First-principles data

damiaoite (PtIn2), +0.75% [110] uniaxial strain / WC (remark: without LO-TO splitting) / ω_max(Γ) 138 1/cm
NaInS2 (P3m1) / r2SCAN / E_form -1.03 eV atom⁻¹
Rh2O3(II)-type In2O3, uniaxial [010] strain of +1.5%, laterally clamped / HSE06 / theoretical lowest direct bandgap 2.362 eV; vs lab value: unstrained In2O3 (Ia-3): band gap = 2.93 eV (single crystal, photoelectron spectroscopy)
ReCr5 (P2/m) / PBEsol (remark: doubtful: it relaxed to a cell whose proportions differ from the given one's by over 8%) / volume 11.8 Å3/atom